Simulation summary

We ran r2SCAN on Ag₄AuRu₃(SO₄)₈ (#2) and found that its mass density is 4.53 g/cc, its E_compound − E_competing phases is 20 meV per atom and its cohesion energy is 4.19 eV per atom.
When the (201) surface of LaBi2Cu3O3Se3 (Pmmn) is calculated with r2SCAN, the E_surf is 0.5 J m-2.
We ran r2SCAN on Sc3O4F (C2/m) and found that its depth of the hole polaron level is 1.94 eV and its hole self-trapping energy is 0.73 eV.
When rutile SnO₂ (#136) is calculated with r2SCAN+rVV10, the average volume per atom is 12 A^3/atom. As measured, it has a volume of 11.92 Å³/atom (diffraction).
When BaSiP₂ (#15) is calculated with HSE06, the calculated bandgap is 1.4 eV.
We ran HSE06 on RbLi2Sc3O6 (P63/mmc) and found that its calculated bandgap is 5.2 eV.
We ran r2SCAN+rVV10 on Ta₈Se₁₇ (#12) (spin-restricted) and found that its average volume per atom is 24 A^3/atom.
When KTa₃Si₆N₁₂ (#189) is calculated with r2SCAN, the net magnetic moment μ is 0.0 μB per atom.
We ran r2SCAN+U+rVV10 on the (103) NaCrF₆ surface (#132) (remark: may be polar) and found that its E_surf is 0.3 J m-2.
We ran r2SCAN+U on the neutral point defect V_O in Mn₈Sb₁₅O₂₉(AsO₄) (#6) and found that its total magnetic moment change ΔM upon vacancy formation is 0.00 μ_B.
We ran the study of doping limits (r2SCAN, against HSE06's band edges) on LuCuO₂ (#194) and found that its p-type pinning level E_pin − E_VBM is -0.19 eV and its n-type doping limit below the CBM is 1.67 eV.
We ran r2SCAN on MoSn₁₅Ge₃₁Si₁₆N (#1) (remark: the magnetic order is undecided) and found that its net magnetic moment μ is 0.0 μB per atom.
When LiSr4AgAs2Te2 (Pmmn) is calculated with r2SCAN+rVV10, the average volume per atom is 29 A^3/atom.
When YSc₄N₅ (#166) is calculated with r2SCAN, the formation energy from the elements is -2.1 eV per atom.
When NaInSi₂P₄ (#82) is calculated with HSE06, the net magnetic moment μ is 0.0 μB per atom.
When Ni₂Pd₄Zn₅Sb₂ (#166) is calculated with r2SCAN, the formation energy from the elements is -0.4 eV per atom.
When BaSrHfSnO₆ (#216) is calculated with DD-RSH-CAM with spin-orbit coupling, the calculated bandgap is 7.1 eV.
When Ag₈AuTa₇F₄₈ (#12) is calculated with r2SCAN, the formation energy from the elements is -2.8 eV per atom.
When KGa₃Cl₈ (#13) is calculated with r2SCAN+rVV10, the mass density is 2.72 g/cc, the E_compound − E_competing phases is 14 meV per atom and the cohesion energy is 3.22 eV per atom.
When Zr₃N₄ (#166) is calculated with PBEsol, the net magnetic moment μ is 0.0 μB per atom.
We ran HSE06 on K₄SnSe₄ (#218) and found that its calculated bandgap is 3.1 eV.
When Ca₇AgMg₁₆F₄₈ (#12) is calculated with r2SCAN0, the mass density is 3.05 g/cc.
We ran r2SCAN+rVV10 on Ca₃Mg₂RuO₃ (#123) and found that its E_surf for the lowest-energy termination of the most easily formed face is 0.91 J m-2 and its work function ϕ of the energetically favoured termination of the easiest-to-form crystal face is 1.24 eV.
We ran r2SCAN on TiTaTc₂ (#225) and found that its G is 106 GPa and its elastic modulus is 279 GPa.